DFT results

Within PET-OMat-S (machine-learned potential), cubic FeSb2 (iron diantimonide) [Pa-3] is found to have an energy relative to the Pnnm structure of 182.0 meV/atom.

Within HSE06, rhombohedral GeBi2Te4 [R-3m] (under an applied pressure of 1.5 GPa) is found to have a calculated smallest direct gap of 0.756 eV. Experiment gives GeBi2Te4 (R-3m) at ambient pressure a band gap of 0.2 eV (0 K).

Within PET-OMat-S (machine-learned potential), Ruddlesden-Popper dibarium stannate is found to have a lowest optical phonon at the zone centre (negative if imaginary) of 84.45 cm⁻¹.

monoclinic V6CN5 [P2/m] was studied in LDA, where its calculated band gap equals 0.0 eV.

monoclinic CuCo2InO4 [C2/m] ((001)-plane biaxial strain: +1%) was studied in PBE, where its density of states within about 0.2 eV of the Fermi level equals 0.458 states/eV per atom, its energy relative to the unstrained cell equals 2.030 meV/atom and its mean in-plane stress, positive in tension equals 2.389 GPa.

Within MS2, monoclinic Ga3Al3As2Sb4 [Cm] (-2.4% biaxial strain in (100), no Poisson relaxation) is found to have a hole mass (harmonic mean over directions) of 0.212 m_e.

hexagonal WN (tungsten mononitride) [P63mc] was studied in PBE, where its density of states within about 0.2 eV of the Fermi level equals 0.700 states/eV per atom and its mean Fermi velocity equals 3.859 10⁵ m/s.

A-type Y2O3 [P-3m1] was studied in LDA, where its volume equals 13 Å³ per atom. In experiments on Y2O3 (Ia-3), the volume is 14.87 Å³/atom (diffraction).